Yb2Ru2O7 [Fd-3m], (110) surface, ending in 2 O over YbRu by r2SCAN => WF 4.18 eV
Ba3OSi [Imma], (011) surface, top layer a half-occupied layer of Ba, then Si, from the bulk band edges by r2SCAN+rVV10 => E_vac − E_VBM 2.62 eV
sulvanite-type copper niobium selenide, (110) surface, top layer a half-occupied layer of Cu2Se2, then CuNbSe2, from the bulk band edges by r2SCAN => E_vac − E_VBM 4.85 eV
Bi3GaS6 [Cmc21], (010) surface, top layer 2 S, then S by r2SCAN+rVV10 => E_surf 0.61 J m⁻²
Cd4TeSe3 [P-43m], Se on Te's site, in the growth that favours it most by r2SCAN+rVV10 with HSE06 band edges => defect formation energy at mid-gap -0.07 eV
CuMg4Rh3 [I4/mmm], (100) surface, top layer CuMg4Rh3, then CuMg4Rh3 by r2SCAN => WF 4.16 eV
MgSe2Zn [Cm], (30-1) surface, top layer MgSe2Zn, then MgSe2Zn, from the bulk band edges by r2SCAN+rVV10 => E_vac − E_VBM 6.28 eV
Co4CuGaS8 [F-43m], (110) surface, top layer 2 S, then 2 Co by r2SCAN => WF 5.70 eV
Ga2SiTe [I-42d], (110) surface, top layer Ga, then SiTe by r2SCAN+rVV10 => change in distance of the outermost Ga atoms from the slab midplane on relaxation -0.59 angstrom
CaGa4 [I4/mmm], (001) surface, top layer a half-occupied layer of Ca, then Ga by r2SCAN => change in distance of the outermost Ca atoms from the slab midplane on relaxation -0.31 angstrom
Cu2ZnSnSe2S2 [Fmm2], (100) surface, ending in ZnSnSe2 over Cu2S2, from the bulk band edges by r2SCAN => conduction band minimum below the vacuum level 5.21 eV
Al9Ir2 [P21/c] by r2SCAN => volume 16.1 Å3/atom [observed: volume = 16.23 Å³/atom (diffraction)]
Cr3Rh [Pm-3n], (100) surface, top layer a half-occupied layer of Cr, then Cr2Rh by r2SCAN => change in distance of the outermost Cr atoms from the slab midplane on relaxation 0.07 angstrom
Pd0.492Pt0.508 [Fm-3m], randomly mixed alloy by r2SCAN => E_form -0.03 eV atom⁻¹
Tm6UO12 [R-3], N on O's site, site 18f at 0.03 0.2 0.89 by r2SCAN with HSE06 band edges (remark: further charges may be stable; 4f levels left out) => transition level ε(2+/3+) measured from the VBM 0.90 eV, transition level ε(2+/3+) measured down from the CBM 2.82 eV, transition level ε(0/2+) measured from the VBM 1.39 eV, transition level ε(0/2+) measured down from the CBM 2.33 eV, transition level ε(−/0) measured from the VBM 1.62 eV, transition level ε(−/0) measured down from the CBM 2.10 eV
alpha-quartz SiO2 [P3221], Hf on Si's site next to a vacancy of O by HSE06 (remark: at or just beyond a band edge in HSE06) => transition level ε(2−/−) measured from the VBM 7.92 eV, transition level ε(2−/−) measured down from the CBM -0.13 eV
As2Cr2Sr [I4/mmm], (101) surface, top layer As, then Cr by r2SCAN => change in distance of the outermost As atoms from the slab midplane on relaxation -0.01 angstrom
AgAl2CuO4 [P-6m2], Al_Cu, in the growth that favours it most by r2SCAN with HSE06 band edges (remark: further charges may be stable) => defect formation energy at mid-gap 5.23 eV
cubic calcium nitride, (110) surface, top layer N, then 3 Ca, from the bulk band edges by r2SCAN => conduction band minimum below the vacuum level 1.62 eV
magnesium hexafluorostannate [R-3], (11-20) surface, top layer a half-occupied layer of F, then a half-occupied layer of F and F by r2SCAN => change in distance of the outermost F atoms from the slab midplane on relaxation 0.16 angstrom
alpha-hafnium tungstate, vanadium replacing Hf by r2SCAN with HSE06 band edges => photoluminescence linewidth at 300 K for recombination of a conduction-band electron with the defect in charge state +1 0.66 eV
AuIn2Pd [P-3m1], (0001) surface, top layer In, then Pd by r2SCAN => WF 3.69 eV
monoclinic gallium oxide, H_i–V_Ga center by HSE06 (remark: v_Ga–H_i can rearrange into a lower defect; shallow levels aren't counted) => lowest stable charge state -2 e
disilicon dinitride oxide [Cmc21], V_N–C_N center by HSE06 (remark: C_N–v_N can rearrange into a lower defect; at or just beyond a band edge in HSE06) => transition level ε(3−/2−) measured from the VBM 6.85 eV, transition level ε(3−/2−) measured down from the CBM -0.24 eV
potassium niobate [Amm2], (010) surface, top layer a half-occupied layer of O, then KNbO by r2SCAN => E_surf 0.98 J m⁻²
CuSe2Y [C2/m], Cu_Y by HSE06 (remark: further charges may be stable) => transition level ε(2−/−) measured from the VBM 0.43 eV, transition level ε(2−/−) measured down from the CBM 1.54 eV
LuNaP2S6 [P-1], (011) surface, top layer S, then Na by r2SCAN => half the trace of the surface stress tensor (tensile positive) 0.1 N/m
6H-zinc selenide, (10-10) surface, top layer ZnSe, then ZnSe, from the bulk band edges by r2SCAN => E_vac − E_VBM 6.18 eV [observed: ZnSe (F-43m): ionisation energy = 6.82 eV (vacuum-cleaved surface)]
As22Ba13Si6Sn8 [I-42m], In_Sn by r2SCAN+rVV10 with HSE06 band edges (remark: further charges may be stable) => photoluminescence linewidth at 300 K for recombination of a conduction-band electron with the defect in charge state 0 0.27 eV
Br8H2PuRb [P-1] by r2SCAN+rVV10 => calculated electronic band gap 0.85 eV
B6CaO18SnSr6 [R-3], (10-11) surface, top layer O, then B, from the bulk band edges by r2SCAN => conduction band minimum below the vacuum level 1.97 eV
monoclinic hafnium oxide [P21/c], Mg_Hf by HSE06 (remark: the host may rearrange around Mg_Hf(+1)) => transition level ε(0/+) measured from the VBM 0.61 eV, transition level ε(0/+) measured down from the CBM 5.08 eV